DFT-LDA gives ordered Sn0.2Ge0.2Si0.6 (space group C2/m, No. 12) an average electron effective mass of 0.23 m0. r²SCAN predicts that C6Mn2N6Ru (space group P-31m, No. 162) has a highest spin moment of any atom of 4.487 μ_B. EAM (force field) predicts that Ti5CuNi2 (space group P42/mmc) has a transverse elastic wave velocity in the polycrystal of 2.383 km/s and a Debye temperature from elastic wave velocities of 322.3 K. GAM gives AgAl6Sn (space group P4/mmm, No. 123) a mean atomic volume of 17.0 Å^3/atom. r²SCAN gives PuRu (space group Pm-3m) (remark: doubtful) a mean atomic volume of 19.6 Å^3/atom. Measurements on it find a volume of 19.03 Å³/atom (diffraction). DD-r2SCANH predicts that wurtzite CdSe (space group P63mc) (+6.75% shear strain between [0001] and [11-20]) has a calculated direct band gap of 1.796 eV. Experimentally, unstrained CdSe (P63mc) has a band gap of 1.7 eV (bulk). GGA-PBEsol predicts that ordered Ca2AlGeAs0.5P0.5 (space group Pm, No. 6) has a reflectance at 589 nm of 43.08 %, an optical constant n at 589 nm of 4.254, an optical constant n at 193 nm of 0.997 and an optical constant k at λ = 193 nm of 1.929. r²SCAN predicts that Nb (space group Im-3m) (-1.6% biaxial strain in the (110) plane) (remark: doubtful: two programs disagree under PBEsol) has an optical constant n at 589 nm of 2.942. In the lab, unstrained Nb (Im-3m) shows a refractive index of 3.03 (at 632.8 nm). r²SCAN predicts that Cs2InCl5 (space group P4/mmm) (-0.5% uniaxial strain along [100]) has an average electron effective mass of 0.65 m0. LAK gives Ba3Ga3O14SbSi2 (space group P321, No. 150) a median photon energy hν for optical transitions of 11.48 eV. r2SCAN+D3(BJ) predicts that ordered Hf0.25Zr0.25Ti0.5Te2 (space group P2/m, No. 10) (-2.25% uniaxial deformation along [100], cell otherwise fixed) has a mean distance to the closest neighbouring atom of 2.791 Å, a shortest Zr–neighbor distance in the first coordination shell of 2.846 Å and a first-shell Zr bond distance (max.) of 2.873 Å. HLE17 gives AlCsS2 (space group C2/c, No. 15) a calculated band gap Eg of 4.67 eV. GGA-PBEsol gives Mn3Co (space group P-4m2) a formation enthalpy of -0.04 eV atom⁻¹. HSE gives CoFe3Si4 (space group R3, No. 146) (under biaxial strain of +3.6% in the (0001) plane) a net magnetization of 0.62 μ_B/atom. r²SCAN predicts that ordered ZnSe0.125Te0.875 (space group Pmm2, No. 25) has a directional harmonic mean hole mass ⟨1/mh*⟩⁻¹ of 0.231 m0, a VRH shear modulus G of 25.67 GPa, a polycrystalline Young's modulus (Hill) of 66.01 GPa, an isotropic Poisson ratio (VRH) of 0.285 and a polycrystalline P-wave velocity of 3.914 km/s. GGA-PBEsol predicts that CCdCr2 (space group R3m, No. 160) (at the lattice parameters of Cr2AlC) has a N(E) within ~0.2 eV of EF of 0.968 states/eV per atom, a mean carrier speed at the Fermi energy of 2.229 10⁵ m/s, a VRH shear modulus G of 141.8 GPa, a polycrystalline Young's modulus (Hill) of 365.1 GPa, a single-crystal elastic constant C11 of 472.9 GPa and a single-crystal elastic constant C12 of 164.3 GPa.